DFT results

* monoclinic Ag2CO3: HSE V/N 13.6 A^3/atom [experiment: volume 12.57 Å³/atom (diffraction)]
* NbAl4 (I4/m): r2SCAN+D3(BJ)-ATM+SOC V/N 15.8 A^3/atom
* Li2MoSe4 (Fd-3m): vdW-DF-C09 V/N 23.0 A^3/atom
* TaPd7 (I4/mmm), +3% biaxial strain in the (110) plane: EAM (force field) V/N 15.6 A^3/atom